{"compound": "SnGeSi6", "space_group": "P-42m", "method": "PBEsol", "E_form [eV/atom]": 0.07}
{"compound": "SnLa4P", "space_group": "P4/mmm", "method": "HSE06", "remark": "doubtful: it includes the strain energy of another functional's geometry", "E_form [eV/atom]": -0.82}
{"compound": "Ag3Nb4", "space_group": "P6/mmm", "method": "PBEsol", "E_form [eV/atom]": 0.28}
{"compound": "NiIrNa2", "space_group": "R3m", "method": "rVV10", "E_form [eV/atom]": 0.30}
{"compound": "InAgLaSr", "space_group": "F-43m", "method": "r2SCAN-L", "E_form [eV/atom]": -0.39}
{"compound": "In2Lu2Se5S", "space_group": "Cm", "method": "PET-OMAD-S+D3(BJ) (machine-learned potential)", "E_form [eV/atom]": -1.02}
{"compound": "SnPb2S3", "space_group": "P-3m1", "method": "LDA", "E_form [eV/atom]": -0.58}
{"compound": "Y3CoAl3Si2", "space_group": "P-62m", "method": "LDA", "E_form [eV/atom]": -0.79}
{"compound": "K4H3F", "space_group": "I4/mmm", "method": "WC", "remark": "doubtful: it includes the strain energy of another functional's geometry", "E_form [eV/atom]": -0.83}
{"compound": "Zn4BaGe2Si", "space_group": "P4/mmm", "method": "HSE06", "remark": "doubtful: it includes the strain energy of another functional's geometry", "E_form [eV/atom]": -0.22}
{"compound": "Al3Fe3PtRu2Ti3", "space_group": "Imm2", "method": "vdW-DF-cx", "remark": "doubtful: it includes the strain energy of another functional's geometry", "E_form [eV/atom]": -0.70}
{"compound": "Ir2PdAl3", "space_group": "P4/mmm", "method": "PET-OMat-S (machine-learned potential)", "E_form [eV/atom]": -0.91}
{"compound": "Y4ZnSe7", "space_group": "Cm", "method": "mBEEF", "remark": "doubtful: it includes the strain energy of another functional's geometry", "E_form [eV/atom]": -1.75}
{"compound": "Hg2Li2Fr2TeSe3", "space_group": "C2", "method": "vdW-DF-cx", "remark": "doubtful: it includes the strain energy of another functional's geometry", "E_form [eV/atom]": -0.86}
{"compound": "Zn3Sb6Se2S", "space_group": "Cm", "method": "vdW-DF3-opt2", "remark": "doubtful: it includes the strain energy of another functional's geometry", "E_form [eV/atom]": -0.23}
{"compound": "SnRu2Ba", "space_group": "R-3m", "method": "HSE06", "E_form [eV/atom]": -0.10}
{"compound": "P2SSe2", "space_group": "C2/m", "method": "LDA", "E_form [eV/atom]": -0.07}
{"compound": "yttrium dialuminide", "space_group": "P6/mmm", "method": "RPA@r2SCAN", "remark": "doubtful: it includes the strain energy of another functional's geometry", "E_form [eV/atom]": -0.59, "measured": "YAl2 (Fd-3m): formation enthalpy = -160.4 kJ/mol (Calvet calorimetry)"}
{"compound": "AlInO3", "space_group": "R-3", "method": "PBEsol", "E_form [eV/atom]": -2.32}
{"compound": "AlGa2InAsSb3", "space_group": "Cm", "method": "PET-OMAD-S+D3(BJ) (machine-learned potential)", "E_form [eV/atom]": -0.09}
{"compound": "SnNbTa2S8", "space_group": "Pmm2", "method": "r2SCAN+D3(BJ)", "E_form [eV/atom]": -0.96}
{"compound": "Ga2Pt2ScLa", "space_group": "P-3m1", "method": "r²SCAN", "E_form [eV/atom]": -1.16}
{"compound": "Ti6P", "space_group": "P-31m", "method": "HSE06", "E_form [eV/atom]": -0.30}
{"compound": "CsSrTlCl6", "space_group": "P312", "method": "MACE-MPA-0 (machine-learned potential)", "E_form [eV/atom]": -1.73}